tetragonal Rb$_3$TcO$_4$ [#121]
functional: HSE06
lattice constant a: 6.414 Å
lattice constant c: 8.424 Å
density: 4.009 g/cm³
mean distance to the nearest neighbour: 2.181 Å
shortest distance from Rb to its first shell of neighbours: 2.784 Å
longest distance from Rb to its first shell of neighbours: 2.903 Å

monoclinic C$_{20}$H$_8$S$_2$ [#14]
functional: r2SCAN+D3(BJ)
lattice constant a: 9.614 Å
lattice constant c: 17.06 Å
density: 1.648 g/cm³
mean distance to the nearest neighbour: 1.251 Å
β of the conventional cell: 116.1 °
shortest distance from H to its first shell of neighbours: 1.082 Å
observed: a = 9.659, b = 4.373 Å (single crystal, 173 K, single-crystal X-ray diffraction, on the paper's own axes)

orthorhombic MoP$_2$ [#36], biaxially strained by +0.8% in the (001) plane
functional: r2SCAN
lattice constant a: 3.188 Å
lattice constant b: 11.29 Å
lattice constant c: 4.975 Å
density: 5.860 g/cm³
mean distance to the nearest neighbour: 2.274 Å
shortest distance from Mo to its first shell of neighbours: 2.494 Å
observed: MoP2 (Cmc21): a = 3.145, b = 11.184, c = 4.984 Å (X-ray powder diffraction, on the paper's own axes)

TiCo2Si6 [P-3m1], -3% biaxial strain in the (11-20) plane
functional: r2SCAN
lattice constant a: 3.589 Å
lattice constant c: 10.51 Å
density: 4.610 g/cm³
mean distance to the nearest neighbour: 2.265 Å
shortest distance from Ti to its first shell of neighbours: 2.548 Å
longest distance from Ti to its first shell of neighbours: 2.780 Å

anosovite-type Ta$_3$N$_5$, -1.5% strain applied along the [100] axis
functional: r2SCAN
lattice constant a: 3.822 Å
lattice constant b: 10.34 Å
lattice constant c: 10.36 Å
density: 9.945 g/cm³
mean distance to the nearest neighbour: 1.992 Å
shortest distance from N to its first shell of neighbours: 1.953 Å
observed: Ta3N5 (Cmcm): a = 3.893, b = 10.264, c = 10.264 Å (diffraction, on the paper's own axes); unstrained Ta3N5 (Cmcm): density 9.85 g/cm³

monoclinic Zr$_3$In$_2$S$_6$ [#12], biaxially strained by -0.75% in the (010) plane
functional: r2SCAN
lattice constant a: 6.244 Å
lattice constant b: 10.93 Å
lattice constant c: 7.879 Å
density: 4.455 g/cm³
mean distance to the nearest neighbour: 2.673 Å
shortest distance from S to its first shell of neighbours: 2.583 Å

tetragonal Cs$_2$GeClBr$_5$ [#107]
functional: HSE06
lattice constant a: 7.704 Å
lattice constant c: 10.95 Å
density: 3.950 g/cm³
mean distance to the nearest neighbour: 2.753 Å

tetragonal Ta$_4$Mn [#87]
functional: r2SCAN
lattice constant a: 7.272 Å
lattice constant c: 3.133 Å
density: 15.61 g/cm³
mean distance to the nearest neighbour: 2.682 Å

monoclinic C$_7$H$_4$NiO$_2$S$_7$ [#15], under an applied pressure of 1 GPa
functional: r2SCAN+D3(BJ)
lattice constant a: 11.55 Å
lattice constant b: 15.72 Å
lattice constant c: 8.023 Å
density: 2.278 g/cm³
mean distance to the nearest neighbour: 1.442 Å
shortest distance from H to its first shell of neighbours: 1.087 Å

orthorhombic LaY$_2$O$_4$ [#63], biaxially strained by +0.75% in the (001) plane
functional: r2SCAN
lattice constant a: 3.383 Å
lattice constant b: 11.29 Å
lattice constant c: 10.95 Å
density: 6.045 g/cm³
mean distance to the nearest neighbour: 2.301 Å
shortest distance from O to its first shell of neighbours: 2.232 Å

orthorhombic KAgO$_2$ [#63]
functional: r2SCAN
lattice constant a: 4.146 Å
lattice constant b: 12.15 Å
lattice constant c: 5.920 Å
density: 3.984 g/cm³
mean distance to the nearest neighbour: 2.166 Å

orthorhombic Ba$_5$P$_4$ [#64]
functional: r2SCAN
lattice constant a: 16.62 Å
lattice constant b: 8.390 Å
lattice constant c: 8.476 Å
density: 4.556 g/cm³
mean distance to the nearest neighbour: 3.018 Å
observed: a = 16.521, b = 8.342, c = 8.422 Å (on the paper's own axes)

MoWP2Sb2 [Cm, No. 8]
functional: r2SCAN
lattice constant a: 12.04 Å
lattice constant b: 3.285 Å
lattice constant c: 5.445 Å
density: 9.024 g/cm³
mean distance to the nearest neighbour: 2.505 Å
β of the conventional cell: 90.14 °

rhombohedral Cd$_4$HgSe$_2$Te$_3$ [#160], +1.2% strain applied along the [11$\bar{2}$0] axis
functional: HSE06
lattice constant a: 4.521 Å
lattice constant c: 55.27 Å
density: 6.013 g/cm³
mean distance to the nearest neighbour: 2.737 Å
shortest distance from Cd to its first shell of neighbours: 2.665 Å
longest distance from Cd to its first shell of neighbours: 2.847 Å

orthorhombic Ni$_5$PdGe$_3$ [#38]
functional: PBEsol
lattice constant a: 3.009 Å
lattice constant b: 11.26 Å
lattice constant c: 6.460 Å
density: 9.377 g/cm³
mean distance to the nearest neighbour: 2.346 Å

hexagonal NpCl$_3$ [#176]
functional: PBEsol
lattice constant a: 7.283 Å
lattice constant c: 4.194 Å
density: 5.920 g/cm³
mean distance to the nearest neighbour: 2.849 Å
shortest distance from Cl to its first shell of neighbours: 2.849 Å
longest distance from Cl to its first shell of neighbours: 2.869 Å
observed: a = 7.42, c = 4.281 Å (Y(OH)3 type), density 5.58 g/cm³ (given as specific gravity)